Compound & Space group & Case & measured & Method & Remark & Result \\
\hline
Sr2HfFeO6 & Fm-3m & - & - & DFT (PBE) & doubtful: it includes the strain energy of another functional's geometry & formation energy -2.63 eV/atom \\
tetragonal AlIn$_{2}$Sb$_{3}$ & I$\bar{4}$m2 & - & - & DFT (PBEsol) & - & computed smallest direct gap 0.188 eV \\
orthorhombic Ti$_{2}$WHfO$_{8}$ & Pmmm & (001)-plane biaxial strain: +2.4% & - & DFT (PBEsol) & - & lattice constant a 3.089 Å; lattice constant b 6.760 Å; lattice constant c 6.658 Å; density 7.000 g/cm³; mean distance to the nearest neighbour 2.011 Å; shortest distance from W to its first shell of neighbours 1.988 Å \\
Cr6B2Sn5 & Amm2 & - & - & DFT (PBE) & - & lattice constant a 5.441 Å; lattice constant b 11.61 Å; lattice constant c 6.684 Å \\
hexagonal AlInO$_{3}$ & P6$_{3}$/mmc & - & - & DFT (PBE) & - & lattice constant a 3.286 Å; lattice constant c 12.02 Å; density 5.609 g/cm³; mean distance to the nearest neighbour 1.958 Å; shortest distance from Al to its first shell of neighbours 1.897 Å; longest distance from Al to its first shell of neighbours 1.900 Å \\
cubic magnesium monosulfide & Fm$\bar{3}$m & lattice fixed to that of MgSe & - & DFT (PBE) & - & hole mass (harmonic mean over directions) 0.470 m_e \\
rhombohedral ZrAl$_{2}$BaO$_{6}$ & R32 & - & - & DFT (PBEsol) & - & hole mass (harmonic mean over directions) 1.022 m_e \\
orthorhombic Nb$_{8}$C$_{5}$N & Cmmm & - & - & DFT-LDA & - & longest distance from N to its first shell of neighbours 2.179 Å \\
trigonal ZnCdSSe & P3m1 & uniaxial strain ε = -2.4% along [0001] & - & DFT-LDA & - & volume 22.3 Å³/atom \\
monoclinic Nb$_{5}$Ta$_{2}$P$_{7}$ & C2/m & - & - & DFT (PBE) & - & volume 16.4 Å³/atom \\
monoclinic AlGaSb$_{2}$ & C2/m & - & - & r2SCAN meta-GGA & doubtful: the k-mesh, or the interpolation on it, may be too coarse & density of states within about 0.2 eV of the Fermi level 0.324 states/eV per atom; mean Fermi velocity 10.30 10⁵ m/s \\
NiO & R-3m & +2% biaxial strain in the (11-20) plane & unstrained NiO (NaCl type, rhombohedrally distorted, R-3m): a = 4.18 Å; unstrained NiO (trigonal, R-3m): density 6.79 g/cm³ (296 K, X-ray density) & DFT (PBEsol) & - & lattice constant a 2.952 Å; lattice constant c 7.232 Å; density 6.963 g/cm³; mean distance to the nearest neighbour 2.059 Å; shortest distance from Ni to its first shell of neighbours 2.059 Å; longest distance from Ni to its first shell of neighbours 2.101 Å \\
rhombohedral Al$_{5}$PAs$_{4}$ & R3m & - & - & DFT (PBE) & - & computed smallest direct gap 2.025 eV \\
trigonal GdLaO$_{2}$S & P3m1 & - & - & HSE06 hybrid DFT & - & largest spin moment on one atom 6.853 μB \\
tetragonal In$_{4}$BaSi$_{3}$ & P4/mmm & - & - & revTPSS & - & density of states within about 0.2 eV of the Fermi level 0.470 states/eV per atom \\
SnZnO2 & P4mm & - & - & PBE+D3(BJ) & doubtful & mean electron effective mass 0.32 m_e \\
Tl & Im-3m & - & Tl (P63/mmc): bulk modulus 31 GPa (powder, 295 K, X-ray diffraction in a diamond-anvil cell) & vdW-DF-cx & - & bulk modulus 36 GPa \\
orthorhombic Ni$_{2}$CoFe & Pmm2 & - & - & r2SCAN meta-GGA & - & net magnetic moment 1.49 μB/atom \\
rhombohedral sodium bismuth disulfide & R$\bar{3}$m & - & NaBiS2 (alloy, Fm-3m): band gap 1.4 eV (nanostructure, optical absorption) & GW (G0W0@PBE) & - & computed band gap 2.17 eV \\
SnCd2Se2Te & Immm & - & - & DFT (PBEsol) & - & computed band gap 0.00 eV \\
tetragonal lead zirconate titanate 50/50 & I4mm & (100)-plane biaxial strain: +1% & - & HSEsol & - & computed band gap 3.59 eV \\
ceria (CeO2) & Fm-3m & +4.5% shear strain between [110] and [001] & unstrained CeO2 (cubic fluorite, Fm-3m): highest zone-centre phonon 464 cm⁻¹ (ceramic, 300 K, Raman scattering) & DFT (PBE) & without LO-TO splitting & highest zone-center phonon frequency 419 cm-1 \\
orthorhombic ZrHf$_{3}$N$_{4}$ & Cmmm & uniaxial strain ε = +0.5% along [001] & - & DFT (PBE) & - & volume 11.8 Å³/atom \\
orthorhombic W$_{2}$GeSiO$_{8}$ & Pmmm & - & - & DFT-LDA & doubtful: it includes the strain energy of another functional's geometry & formation energy -2.27 eV/atom \\